DFT results

With SCAN, we obtain for Sr2PbZrO6 (strontium lead zirconium oxide) (Fm-3m) a volume of 15 Å³/atom.

With GGA-PBEsol, we obtain for CaLiO2 (calcium lithium oxide) (P4/mmm) a volume of 11 Å³/atom.

Calculations on delafossite copper aluminum oxide (R-3m) with GGA-PBE yield a volume of 10 Å³/atom. In experiments on it, the volume is 10.04 Å³/atom (diffraction).

Calculations on zincblende gallium nitride (F-43m) (at 3 GPa) with GGA-PBE yield a volume of 12 Å³/atom. In the lab, GaN (P63mc) at ambient pressure shows a volume of 11.52 Å³/atom (diffraction).

With GFN1-xTB (tight binding), we obtain for ordered PbS0.25Se0.25Te0.5 (R3m) ((0001) biaxial strain, ε = +2%) a volume of 27 Å³/atom.

With GGA-PBEsol, we obtain for Pb3SSe2 (Immm) a volume of 28 Å³/atom.

With r²SCAN+rVV10, we obtain for NiFe intermetallic (P-6m2) a volume of 11 Å³/atom. In the lab, NiFe (P4/mmm) shows a volume of 11.49 Å³/atom (diffraction).

With PET-OMat-S (machine-learned potential), we obtain for ordered In0.875Al0.125P (P-42m) a volume of 26 Å³/atom.

With DFT-LDA, we obtain for H (Cmmm) a volume of 8 Å³/atom.

With PBE+U, we obtain for Eu3Rh2Si2 (europium rhodium silicide) (Pbcm) a volume of 23 Å³/atom.

With PET-OMat-S (machine-learned potential), we obtain for WVO4 (tungsten vanadium oxide) (Pc) (remark: doubtful) a volume of 12 Å³/atom.

With GGA-PBEsol, we obtain for Li2PdH4 (lithium palladium hydride) (I4/mmm) a volume of 9 Å³/atom.

With GGA-PBEsol, we obtain for Zr3HfO8 (Amm2) a volume of 11 Å³/atom.

With GGA-PBEsol, we obtain for ordered Cs0.5Na0.5PbBr3 (P4/mmm) (at 3 GPa) a volume of 36 Å³/atom.

Calculations on Hf2SSe3 (P3m1) with PBE+D3(BJ) yield a volume of 24 Å³/atom.

Calculations on LuAlS3 (lutetium aluminum sulfide) (C2/m) with MACE-MPA-0 (machine-learned potential) yield a volume of 21 Å³/atom.